DFT results

When CoPd₃Ni₂ intermetallic [C2/m, monoclinic] (uniaxial [001] strain of -4.5%) is calculated with SevenNet-l3i5 (machine-learned potential), the mean atomic volume is 13.4 Å³/atom.

We ran DFT (PBEsol) on FeCoPtNi intermetallic [Pmmm, orthorhombic] and found that its mean atomic volume is 11.9 Å³/atom.

We ran DFT (PBE) on ordered Sc₀.₅Al₀.₅N [P3m1, trigonal] (at 3 GPa) and found that its mean atomic volume is 12.3 Å³/atom.

When paraelectric lithium tantalate (uniaxial [11̄00] strain of -2.25%) is calculated with DFT (PBEsol), the mean atomic volume is 10.5 Å³/atom. Experiment gives unstrained LiTaO3 (R3c) a volume of 10.57 Å³/atom (293 K, diffraction).

We ran DFT (PBE) on ordered In₀.₅Ga₀.₅P₀.₅As₀.₅ [C2, monoclinic] (I212121-type ordering) and found that its mean atomic volume is 25.0 Å³/atom.

We ran Tersoff (force field) on Ge₅Si [P3m1, trigonal] and found that its mean atomic volume is 22.2 Å³/atom.

When LaBiAl2O6 [P4/nbm] is calculated with DFT (PBE), the mean atomic volume is 11.1 Å³/atom.

When Ge3Si3N8 [Imm2] (+1% biaxial strain in the (001) plane) is calculated with DFT (PBEsol), the mean atomic volume is 9.4 Å³/atom.

We ran DFT (PBEsol) on germanium(IV) nitride [I4̄3d, cubic] (at 6 GPa) and found that its mean atomic volume is 10.9 Å³/atom.

When lanthanum hexaboride [Pm3̄m, cubic] (at 4 GPa) is calculated with DFT (r2SCAN), the mean atomic volume is 10.0 Å³/atom. Experiment gives LaB6 (Pm-3m) at ambient pressure a volume of 10.26 Å³/atom (diffraction).

We ran PET-OMat-S (machine-learned potential) on the lithium aluminum gallium arsenide Li₂AlGa₂As [P3m1, trigonal] (biaxial ε_∥ = +1.5%, (101̄0) plane) and found that its mean atomic volume is 18.7 Å³/atom.

When Sn2S3Se [Ima2] (-1% biaxial strain in the (001) plane) is calculated with SevenNet-0 (machine-learned potential), the mean atomic volume is 25.1 Å³/atom.